DFT results

## B₃Al₃As₂Sb₄ [P3m1]
DFT (PBEsol) results
remark: without LO-TO splitting
highest-frequency Γ mode without LO–TO splitting: 597 cm-1

## CH₇N₇O₄ [Pc]
HSE06+D3(BJ) results
computed direct band gap: 4.169 eV

## ZnSnO₂ [Pmmn]
DFT (PBEsol) results
formation enthalpy: -1.1 eV/atom

## PbHgTe2 [C2/m]
MACE-MPA-0 (machine-learned potential) results
shear modulus (VRH average): 8.36 GPa
E_Hill: 23.29 GPa
ν_H: 0.393
longitudinal wave velocity of the polycrystalline aggregate: 2.365 km/s
transverse sound velocity v_t of the polycrystalline aggregate: 0.992 km/s
Θ_D (elastic): 104.8 K

## AgC₂N₃ [Pnma]
DFT (r2SCAN) results
remark: doubtful
effective mass of electrons: 0.72 m₀

## Ba₃SSe₂ [Immm], strained +4.5% in shear between [001] and [100]
vdW-DF-C09 results
remark: doubtful
effective mass of electrons: 0.39 m₀

## Ag₃Al₅ [Cm], (001)-plane biaxial strain: -1%
hybrid DFT (HSE06) results
mean atomic volume: 17 Å³/atom

## W₂TiMoTe₈ [Pmm2]
rev-vdW-DF2 results
mean atomic volume: 26 Å³/atom

## InSe [I4/mmm], (110)-plane biaxial strain: -2%
DFT (r2SCAN) results
mean atomic volume: 24 Å³/atom

## CoAg2Cu2 [I4/mmm]
PET-OMat-S (machine-learned potential) results
formation enthalpy: 0.2 eV/atom

## YIn₂Ga₂P₅ [Immm]
DFT (r2SCAN) results
volumetric mass density: 5.152 g/cm3
average nearest-neighbor distance: 2.620 Å
unit-cell parameter a: 3.765 Å
cell length b: 5.523 Å
lattice parameter c: 19.00 Å
average nearest-neighbor distance at the 6-coordinate P site: 2.706 Å

## SO₃ [P4̄2₁c]
HSE06+D3(BJ) results
computed direct band gap: 7.590 eV
median energy of optical transitions: 13.44 eV

## FeNi2Ga [P4/mmm]
DFT (PBEsol) results
unit-cell parameter a: 3.572 Å
lattice parameter c: 3.539 Å
volumetric mass density: 8.935 g/cm3
average nearest-neighbor distance: 2.514 Å
minimum first-shell distance around Ga: 2.514 Å
longest Ga bond length in the first coordination shell: 2.526 Å

## Cu2TiO4 [Fd-3m]
optB88-vdW results
remark: doubtful: the run may have ended in a false, metastable or unconverged electronic or spin state
density of states within about 0.4 eV of the Fermi energy: 0.995 states/eV per atom
max. atomic spin moment m_s: 0.001 μ_B

## C4H3N3 [Pc]
DD-RSH-CAM results
computed direct band gap: 7.607 eV

## BaSrAg₂BiSb [Imm2]
optPBE-vdW results
density of states within about 0.4 eV of the Fermi energy: 0.118 states/eV per atom

## MnCo₂Al [P4₂/mmc]
mBEEF results
magnetic moment per atom: 1.1 Bohr magnetons per atom
observed: MnCo2Al (Fm-3m): saturation moment per atom 1 μB

## VAu₂ [Cmcm], (010)-plane biaxial strain: +2.4%
MACE-MPA-0 (machine-learned potential) results
mean atomic volume: 17 Å³/atom
observed: unstrained VAu2 (Cmcm): volume 15.93 Å³/atom (diffraction)

## Pb₂ScBiO₆ [Fm3̄m], in the unit cell of Ba₂ScBiO₆
hybrid DFT (HSE06) results
computed direct band gap: 3.404 eV

## Rb₂AgLaCl₆ [Fm3̄m], (110)-plane biaxial strain: -0.75%
DFT (PBEsol) results
mean atomic volume: 31 Å³/atom

## Zr₂CoSi₂ [Immm]
DFT (PBEsol) results
density of states within about 0.2 eV of the Fermi energy: 0.600 states/eV per atom

## Cd4Zn6TeS3Se6 [Pm]
DFT (PBEsol) results
mean atomic volume: 24 Å³/atom

## KAlSeS [C2]
SCAN results
computed band gap: 3.5 eV

## LiNaSO₄ [I4̄]
DFT (PBEsol) results
mean atomic volume: 14 Å³/atom
observed: LiNaSO4 (P31c): volume 11.83 Å³/atom (296 K, diffraction)

## Ba₂MnZnO₂SeS [P3m1]
hybrid DFT (HSE06) results
remark: doubtful: two programs disagree under PBEsol
computed band gap: 2.0 eV

## Cd3ZnS3Te [P3m1]
Stillinger-Weber (force field) results
mean atomic volume: 25 Å³/atom

## CrRh [Pm3̄m]
DFT (r2SCAN) results
volumetric mass density: 9.315 g/cm3
average nearest-neighbor distance: 2.618 Å
unit-cell parameter a: 3.023 Å
shortest distance between rhodium and a neighbouring atom: 2.618 Å

## Pt₄Cu₃Al [I4/mmm], (001)-plane biaxial strain: -2%
EAM (force field) results
remark: doubtful: it relaxed to a cell whose proportions differ from the given one's by over 8%
mean atomic volume: 13 Å³/atom

## MgMn₃Se₂Te₂ [P3m1], in the unit cell of MgZn₃Se₂Te₂
DFT (r2SCAN) results
magnetic moment per atom: 1.9 Bohr magnetons per atom

## KCd₂Zn₂As₃ [R3̄m]
hybrid DFT (HSE06) results
computed band gap: 0.5 eV

## SrAlBr₆ [Fm3̄m]
MACE-MPA-0 (machine-learned potential) results
remark: without LO-TO splitting
highest-frequency Γ mode without LO–TO splitting: 194 cm-1

## PbCu₂TiS₄ [I222], pressure: 3 GPa
GW (G0W0 from r2SCAN) results
computed band gap: 0.7 eV